lithium silver boride (Li2AgB) (space group P-3m1) was studied in isotropic Eliashberg theory in PBEsol, where its superconducting temperature by isotropic Eliashberg theory equals 0.0 K. ThBiSb (space group I4/mmm) was studied in isotropic Eliashberg theory in PBEsol, where its superconducting temperature by isotropic Eliashberg theory equals 0.0 K. Within isotropic Eliashberg theory in PBEsol, calcium aluminum silicide (Ca3Al2Si4) (space group P-3m1) is found to have a superconducting temperature by isotropic Eliashberg theory of 2.6 K. potassium ruthenium arsenide (KRu2As2) (space group I4/mmm) was studied in isotropic Eliashberg theory in PBEsol, where its superconducting temperature by isotropic Eliashberg theory equals 0.0 K. Within isotropic Eliashberg theory in PBEsol, Cr3Si-type Mo3Pt is found to have a superconducting temperature by isotropic Eliashberg theory of 7.7 K. In experiments on it, the superconducting temperature is 8.8 K (A15). Within isotropic Eliashberg theory in r²SCAN, the Th-Au-Pb compound ThAu2Pb (space group Fm-3m) is found to have a superconducting temperature by isotropic Eliashberg theory of 0.3 K. Within isotropic Eliashberg theory in PBEsol, zirconium technetium telluride (Zr6TcTe2) (space group P-62m) is found to have a superconducting temperature by isotropic Eliashberg theory of 6.2 K. NbS (space group I41md) was studied in isotropic Eliashberg theory in PBEsol, where its superconducting temperature by isotropic Eliashberg theory equals 5.5 K. Within isotropic Eliashberg theory in PBEsol, SrPtAs (space group I41md) is found to have a superconducting temperature by isotropic Eliashberg theory of 0.5 K. As measured, SrPtAs (P63/mmc) has a superconducting temperature of 2.4 K (by magnetisation, on a polycrystal). the Ti-Re-Tc compound TiReTc2 (space group Fm-3m) was studied in isotropic Eliashberg theory in PBEsol, where its superconducting temperature by isotropic Eliashberg theory equals 8.3 K. Within isotropic Eliashberg theory in PBEsol, lithium rhodium arsenide (Li2RhAs) (space group F-43m) is found to have a superconducting temperature by isotropic Eliashberg theory of 7.7 K. Within isotropic Eliashberg theory in PBEsol, the Zr-Cd compound ZrCd (space group P4/nmm) is found to have a superconducting temperature by isotropic Eliashberg theory of 1.7 K. Within isotropic Eliashberg theory in PBEsol, Zr6CO2 (space group P-31m) is found to have a superconducting temperature by isotropic Eliashberg theory of 13.7 K. Within isotropic Eliashberg theory in PBEsol, bismuth nickel telluride (BiNiTe) (space group P2_13) is found to have a superconducting temperature by isotropic Eliashberg theory of 0.0 K. the Mg-Pt compound MgPt (space group P4/mmm) was studied in isotropic Eliashberg theory in PBEsol, where its superconducting temperature by isotropic Eliashberg theory equals 0.0 K. yttrium thorium rhodium hydride (YThRh6H2) (space group Fm-3m) was studied in isotropic Eliashberg theory in PBEsol, where its superconducting temperature by isotropic Eliashberg theory equals 0.2 K.